Calculated properties

cubic GaMo₄S₈ in F4̄3m, #216, (100) facet / r²SCAN / surface energy 0.5 J/m2
rhombohedral Pd₄Ga₃Ge in R3, #146 / revTPSS / magnetic moment 0.0 μ_B/atom
triclinic NiAlMo₂O₈ in P1, #1 / r²SCAN+U / magnetic moment 0.0 μ_B/atom
Ag2MgSiSe4 in I-4, temperature: 300 / r²SCAN / highest principal lattice thermal conductivity (LTC) at 300 K from an r2SCAN phonon BTE calculation 0.54 W/(m·K) / Tr(κL)/3 of the isotopically pure material at 300 K (BTE, r2SCAN functional) 0.52 W/(m·K) / four-phonon scattering rate of heat-carrying phonons normalized to their total rate at 300 K (Boltzmann equation, r2SCAN functional) 35.0 % / MFP below which phonons contribute 50% of κ_lat at 300 K (r²SCAN, BTE) 4.9 nm / κL along a at 300 K (BTE, r2SCAN) 0.54 W/(m·K) / r2SCAN lattice thermal conductivity κL in the b direction at 300 K from the phonon Boltzmann equation 0.54 W/(m·K)
orthorhombic Ag₂Au₃Zn₃ in Immm, #71, (114) facet / GGA-PBEsol / work function φ 4.8 eV
tetragonal Cu₄HfSe₄ in I4̄2m, #121 / r²SCAN / formation energy per atom -0.6 eV atom⁻¹
tetragonal Sr₃Ga₂O₆ in I4/mmm, #139 / r²SCANh / static relative permittivity 15
Sr2AlO3F in P4/nmm / r²SCAN / ion-clamped dielectric constant (r²SCAN) 3.09
orthorhombic BaSrZnP₂ in Cmc2₁, #36 / r²SCAN+rVV10 / highest principal lattice thermal conductivity (LTC) at 300 K from an r2SCAN phonon BTE calculation 2.37 W/(m·K)
tetragonal FePt₂ in I4/mmm, #139, (101) facet / r²SCAN / surface energy 2.1 J/m2
Bi3InSe6 in R3m / HSE / calculated min. direct gap 0.97 eV / calculated band gap with SOC 0.31 eV [experiment: Bi1.5In0.5Se3 (alloy, R-3m): band gap 0.6 eV (film, optical)]
tetragonal CaZn₂BeO₄ in I4̄2m, #121 / r²SCAN / formation energy per atom -2.3 eV atom⁻¹